compound, symmetry, case, experiment, method, remark, result
tetragonal ordered SrHf₀.₅Ti₀.₅O₃, No. 123, "(100) biaxial strain, ε = -1.5%", -, PBEsol, -, lattice constant c 3.958 Å; density 6.594 g/cm³; mean distance to the nearest neighbour 2.118 Å; shortest distance from Hf to its first shell of neighbours 1.979 Å; longest distance from Hf to its first shell of neighbours 2.042 Å; strain normal to the (100) plane 1.027 %
hexagonal niobium molybdenum telluride NbMo₃Te₈, No. 187, -, -, rev-vdW-DF2, doubtful, lattice constant c 27.93 Å
monoclinic ordered W₀.₃₇₅Mo₀.₆₂₅N, No. 12, -2% strain applied along the [001] axis, -, r²SCAN, -, lattice constant c 9.675 Å
trigonal cesium platinum carbide Cs₂PtC₂, No. 164, "(101̄0) biaxial strain, ε = -0.75%", "unstrained Cs2PtC2 (P-3m1): a = 5.63, c = 5.229 Å (diffraction)", r²SCAN, -, lattice constant c 5.174 Å; density 5.529 g/cm³; mean distance to the nearest neighbour 2.225 Å; shortest distance from C to its first shell of neighbours 1.266 Å; longest distance from C to its first shell of neighbours 1.266 Å; strain normal to the (10-10) plane 0.709 %
tetragonal intermetallic NbNiAl₂, No. 119, +2% strain applied along the [100] axis, -, PBE, -, lattice constant c 8.189 Å; density 5.738 g/cm³; mean distance to the nearest neighbour 2.697 Å; shortest distance from Ni to its first shell of neighbours 2.696 Å; longest distance from Ni to its first shell of neighbours 2.850 Å; mean transverse strain -0.845 %
Mg2TiSiO6, R3, -1.6% biaxial strain in the (10-10) plane, -, r²SCAN, -, lattice constant c 13.33 Å; density 3.960 g/cm³; mean distance to the nearest neighbour 1.840 Å; shortest distance from Mg to its first shell of neighbours 1.986 Å; longest distance from Mg to its first shell of neighbours 2.161 Å; strain normal to the (10-10) plane 1.072 %
tetragonal rubidium yttrium chromium oxide RbYCr₂O₆, No. 123, -2.4% strain applied along the [100] axis, -, PBE, -, lattice constant c 7.471 Å; density 5.567 g/cm³; mean distance to the nearest neighbour 2.047 Å; shortest distance from O to its first shell of neighbours 1.857 Å; longest distance from O to its first shell of neighbours 1.986 Å; mean transverse strain 0.758 %
trigonal intermetallic Sr₂In₂AlPb, No. 156, +1.2% strain applied along the [11̄00] axis, -, PBE, doubtful, lattice constant c 8.497 Å
Ti8N5, P-4m2, -1.5% biaxial strain in the (100) plane, -, r²SCAN, -, lattice constant c 8.465 Å; density 5.070 g/cm³; mean distance to the nearest neighbour 2.033 Å; shortest distance from N to its first shell of neighbours 1.984 Å; longest distance from N to its first shell of neighbours 2.170 Å; strain normal to the (100) plane 1.485 %
rhombohedral Tl₃AsS₃, No. 160, "(112̄0) biaxial strain, ε = +1%", "unstrained Tl3AsS3 (ellisite, R3m): a = 9.57, c = 6.99 Å (synthetic), density 7.04 g/cm³ (X-ray density, X-ray diffraction)", PBEsol, -, lattice constant c 7.044 Å; density 7.163 g/cm³; mean distance to the nearest neighbour 2.582 Å; shortest distance from As to its first shell of neighbours 2.270 Å; longest distance from As to its first shell of neighbours 2.274 Å; strain normal to the (11-20) plane -0.795 %
rhombohedral mercury platinum oxide HgPtO₂, No. 166, -, -, PBE, doubtful, lattice constant c 19.62 Å
trigonal Ti₃Ta₃C₄Si₂, No. 156, "(101̄0) biaxial strain, ε = +4.5%", -, PBEsol, -, lattice constant c 18.48 Å; density 8.508 g/cm³; mean distance to the nearest neighbour 2.231 Å; shortest distance from Ta to its first shell of neighbours 2.141 Å; longest distance from Ta to its first shell of neighbours 2.269 Å; strain normal to the (10-10) plane -3.567 %